DFT results

- Ag₂In (P6₃/mmc, No. 194): PBE atomic volume 20 A^3/atom
- Sc₂Ti₂O₇ (C2/m, No. 12): MACE-MPA-0 (machine-learned potential) atomic volume 14 A^3/atom
- Sn5Ge11 (Pmm2), +1.5% biaxial strain in the (010) plane: MACE-MPA-0 (machine-learned potential) atomic volume 27 A^3/atom
- SiGe (P6₃mc, No. 186): GFN1-xTB (tight binding) atomic volume 23 A^3/atom
- Pb₃HgSnS₅ (I4mm, No. 107), at 2 gigapascals: PBEsol atomic volume 24 A^3/atom
- Cd4S2SeTe (R3m), +1% biaxial strain in the (0001) plane: Stillinger-Weber (force field) atomic volume 28 A^3/atom
- GaAl₂B₂N₅ (R3m, No. 160), ordered R3m structure with 12% unlike-atom pairs: SevenNet-l3i5 (machine-learned potential) atomic volume 9 A^3/atom
- Si₂CSn (R3m, No. 160), at 8 gigapascals: LDA atomic volume 15 A^3/atom
- V₃PdHg₈ (P4/mmm, No. 123): MACE-MPA-0 (machine-learned potential) atomic volume 20 A^3/atom
- LuNbSe₆ (Pm, No. 6), at 1 gigapascals: PBE+D3(BJ) atomic volume 22 A^3/atom
- In2Ga4As5Sb (P3m1), +1% uniaxial strain along [11-20]: PET-OMat-S (machine-learned potential) atomic volume 27 A^3/atom
- NbZrN₂ (P4/mmm, No. 123): r2SCAN atomic volume 11 A^3/atom
- InGaN₂ (Cm, No. 8), uniaxial [001] strain of +0.5%: PBEsol atomic volume 13 A^3/atom
- HfZrSnS₆ (P3m1, No. 156), at 4 gigapascals: MACE-MPA-0 (machine-learned potential) (remark: doubtful: it relaxed to a cell whose proportions differ from the given one's by over 8%) atomic volume 20 A^3/atom
- Cu₃O₄ (Fd3̄m, No. 227): PET-OMat-S (machine-learned potential) atomic volume 10 A^3/atom
- CuZr (Cm): MEAM (force field) atomic volume 17 A^3/atom
- B2 MgSc (Pm-3m), started as CsCl type: PET-OMat-S (machine-learned potential) atomic volume 23 A^3/atom
- Si₅C₃Ge₂ (I4̄m2, No. 119), at 4.5 gigapascals: MACE-MPA-0 (machine-learned potential) (remark: doubtful: it relaxed to a cell whose proportions differ from the given one's by over 8%) atomic volume 14 A^3/atom
- Hf₃SnO₈ (P4̄m2, No. 115): PBEsol atomic volume 11 A^3/atom
- Mg₃SbBi (P3m1, No. 156), -1.6% isotropic strain within the (0001) plane: PBEsol atomic volume 26 A^3/atom
- tetragonal TaRu, uniaxial [100] strain of +3.6%: PBE atomic volume 16 A^3/atom; vs lab value: unstrained TaRu (P4/mmm): volume 15.37 Å³/atom (diffraction)
- PdIr₃GeSi₃ (Pm, No. 6): r2SCAN atomic volume 15 A^3/atom
- In₂Al₂GaAs₅ (C2, No. 5): PBEsol atomic volume 25 A^3/atom
- Zn₂SnGeO₆ (R3, No. 146), -1.2% isotropic strain within the (0001) plane: LDA atomic volume 10 A^3/atom